First-principles data

trigonal AsGa₂In₄N₅ in P3m1, no. 156 / r2SCAN / electronic density of states near the Fermi level (within about 0.4 eV) 0.110 states/eV per atom
CsKRb2Mg4P4 in I4mm, -1% biaxial strain in the (100) plane / r2SCAN (remark: without LO-TO splitting) / highest phonon wavenumber at q = 0 (without LO–TO splitting) 344 1/cm
trigonal C₂LaNY₂ in P3̄m1, no. 164 / AM05 / volume per atom 17 A^3/atom
tetragonal AlPd₂Pt in P4/mmm, no. 123 / r2SCAN / theoretical density 12.45 g/cm3 / nearest-neighbor distance averaged over all atoms 2.631 angstrom / lattice constant a 2.842 angstrom / unit cell dimension c 7.185 angstrom / avg. NN distance at the Pt site (12 neighbors) 2.839 angstrom
hexagonal AsNa₃Sb₂Sr₃ in P6̄2m, no. 189 / HSE06 (remark: without LO-TO splitting) / highest phonon wavenumber at q = 0 (without LO–TO splitting) 202 1/cm
tetragonal Mg₂ScY₃ in P4/mmm, no. 123, -3% uniaxial strain along [100] / HSE06 / volume per atom 28 A^3/atom
orthorhombic tungsten diphosphide, +2% biaxial strain in the (100) plane / WC / electronic density of states near the Fermi level (within about 0.2 eV) 0.179 states/eV per atom
rhombohedral GeMg₂O₆Sn in R3, no. 146 / r2SCAN+D3(BJ) (remark: doubtful: it includes the strain energy of another functional's geometry) / E_f -2.4 eV atom⁻¹
orthorhombic AuCu₂Zn in Pmmm, no. 47 / r2SCAN / mean magnitude of the group velocity on the Fermi surface 10.26 10⁵ m/s / orientationally averaged unscreened plasma frequency 8.312 eV / product of resistivity and electron mean free path, averaged over directions 8.334 10⁻¹⁶ Ω m²
Co2HfGa in P4/mmm, +1.5% biaxial strain in the (001) plane / PBEsol (remark: without LO-TO splitting) / highest phonon wavenumber at q = 0 (without LO–TO splitting) 229 1/cm
rhombohedral strontium hexafluorotitanate (SrTiF₆) in R3̄m, no. 166 / PBEsol / second-order elastic constant C33 124.7 GPa / second-order elastic constant C44 18.10 GPa / Poisson's ratio (Voigt–Reuss–Hill average) 0.369 / longitudinal wave speed cL in a polycrystal 4.684 km/s / polycrystalline shear wave velocity 2.136 km/s / θD^el 306.1 K
orthorhombic O₆PbSrTi₂ in Pmm2, no. 25, on the lattice of CaPbTi2O6 / mBJ / computed Eg^dir 3.491 eV
tetragonal Ir₂PdZr in P4/mmm, no. 123 / PET-OMat-S (machine-learned potential) / wavenumber of the lowest-lying optical phonon at the Brillouin zone centre (negative if imaginary) 115.9 1/cm
trigonal Al₉CuMo₂ in P312, no. 149 / vdW-DF-C09 (remark: doubtful: it includes the strain energy of another functional's geometry) / E_f -0.2 eV atom⁻¹
defect chalcopyrite ZnGa2Se4 in I-4 / PET-OMAD-S (machine-learned potential) / E_f -0.6 eV atom⁻¹
HfTiSnPtSe8 in P2/m / r2SCAN+D3(BJ) (remark: doubtful: the cell and its end members may not have kept one structure) / excess enthalpy over a mechanical mixture of P2/m Hf₂SnPtSe₈ and P2/m Ti₂SnPtSe₈ 0.815 meV atom⁻¹
tetragonal BaCaEu₄ in P4/mmm, no. 123 / r2SCAN / electronic density of states near the Fermi level (within about 0.2 eV) 1.485 states/eV per atom / spin polarisation of the electronic states near the Fermi level 49.40 % / Voigt–Reuss–Hill shear modulus 7.43 GPa / E_Hill 18.71 GPa / second-order elastic constant C11 26.58 GPa / second-order elastic constant C12 -0.77 GPa
Lu2SbTe in C2/m / PBEsol / electronic density of states near the Fermi level (within about 0.4 eV) 0.377 states/eV per atom / highest Γ-point phonon frequency of the simulation cell 162.8 1/cm
Fe2NiTe3 in R-3c / r2SCAN (remark: doubtful: the cell and its end members may not have kept one structure) / excess enthalpy over a mechanical mixture of P63/mmc FeTe and P63/mmc NiTe 155.9 meV atom⁻¹
orthorhombic CuMo₂Pt in Pmm2, no. 25 / HSE06 / wavenumber of the lowest-lying optical phonon at the Brillouin zone centre (negative if imaginary) 80.49 1/cm
monoclinic H₂Rb₂Te in C2/c, no. 15, +1.6% biaxial strain in the (100) plane, other dimensions held / mBEEF / computed Eg^dir 3.674 eV
orthorhombic Ni₅Tl in Cmmm, no. 65 / PBEsol (remark: without LO-TO splitting) / highest phonon wavenumber at q = 0 (without LO–TO splitting) 260 1/cm
orthorhombic NbW₂ in Cmcm, no. 63, +2.4% biaxial strain in the (100) plane / HISS+SOC / volume per atom 17 A^3/atom
tetragonal Br₅ClSTl₂ in I4mm, no. 107 / PBEsol / mean electronic dielectric constant ε∞ 6.842 / directionally averaged long-wavelength refractive index 2.616
2H-copper aluminum oxide in P6₃/mmc, no. 194 / rigid-ion Morse (force field) (remark: without LO-TO splitting) / highest phonon wavenumber at q = 0 (without LO–TO splitting) 979 1/cm; vs experimental value: CuAlO2 (rhombohedral delafossite, R-3m): highest zone-centre phonon = 767.2 cm⁻¹ (Raman spectroscopy)
orthorhombic CuNbNiRu in Pmmm, no. 47 / optB88-vdW / electronic density of states near the Fermi level (within about 0.2 eV) 0.341 states/eV per atom / mean magnitude of the group velocity on the Fermi surface 3.445 10⁵ m/s
LiTeO3F in C2/m / SevenNet-l3i5+D3(BJ) (machine-learned potential) (remark: doubtful: it relaxed to a cell whose proportions differ from the given one's by over 8%) / highest Γ-point phonon frequency of the simulation cell 846.3 1/cm
trigonal CN₄TaTi₄ in P3m1, no. 156 / SevenNet-0 (machine-learned potential) / volume per atom 10 A^3/atom
orthorhombic CuV₅ in Cmmm, no. 65 / PBEsol / volume per atom 13 A^3/atom
tetragonal Au₆CdPd in I4/mmm, no. 139, at 2 GPa / MS-B86bl (remark: doubtful) / electronic density of states near the Fermi level (within about 0.2 eV) 0.305 states/eV per atom
trigonal CGe₇ in P3m1, no. 156 / GFN1-xTB (tight binding) / volume per atom 21 A^3/atom
trigonal C₃Hf₄TaV in P3m1, no. 156 / r2SCAN / electronic density of states near the Fermi level (within about 0.2 eV) 0.677 states/eV per atom / spin polarisation of the electronic states near the Fermi level 6.40 % / highest spin magnetic moment among all atomic sites 0.695 μB